Simulation summary

As measured, LuH2 (Fm-3m) has a formation enthalpy of -49.5 kcal/mol (from dissociation pressures). Calculations on fluorite-type LuH2 (Fm-3m, no. 225) with DFT (PBEsol) yield an energy of formation of -0.7 eV per atom.
Calculations on PbBaS2O6 (P21/m, no. 11) with DFT (PBEsol) yield an energy of formation of -1.8 eV per atom.
Measurements on InCuS2 (I-42d) find a formation enthalpy of -221.7 kJ/mol. Calculations on chalcopyrite InCuS2 (I-42d, no. 122) with DFT (PBEsol) (remark: doubtful: it includes the strain energy of another functional's geometry) yield an energy of formation of -0.5 eV per atom.
With DFT-LDA, we obtain for ordered Cd0.5Mg0.5Ga2O4 (F-43m, no. 216) an energy of formation of -2.3 eV per atom.
With PBE+D3(BJ), we obtain for InGaSSe (P63mc) an energy of formation of -0.6 eV per atom.
Experiment gives PtS2 (P-3m1) a formation enthalpy of -0.3851 eV/atom (298 K). Calculations on PtS2 (P-3m1, no. 164) with PBE+D3(BJ) yield an energy of formation of -0.5 eV per atom.
Calculations on Pt2HfS6 (P-31m, no. 162) with r2SCAN+D3(BJ) yield an energy of formation of -0.9 eV per atom.
Calculations on SnTiS4 (Imma, no. 74) with DFT-LDA (remark: doubtful: it includes the strain energy of another functional's geometry) yield an energy of formation of -0.9 eV per atom.
Calculations on Ba3Sr3P4O16 (C2/m) with SevenNet-0+D3(BJ) (machine-learned potential) yield an energy of formation of -3.0 eV per atom.
As measured, HfO2 (monoclinic, P21/c) has a formation enthalpy of -1144.7 kJ/mol (298 K). Calculations on HfO2 (Pca21) with DFT (PBE) (remark: doubtful: it includes the strain energy of another functional's geometry) yield an energy of formation of -3.4 eV per atom.
With PW91, we obtain for Al8Cu2PtIr (P422, no. 89) (remark: doubtful: it includes the strain energy of another functional's geometry) an energy of formation of -0.4 eV per atom.
Calculations on PbSnIn2 (I-42d, no. 122) with optB88-vdW (remark: doubtful: it includes the strain energy of another functional's geometry) yield an energy of formation of 0.1 eV per atom.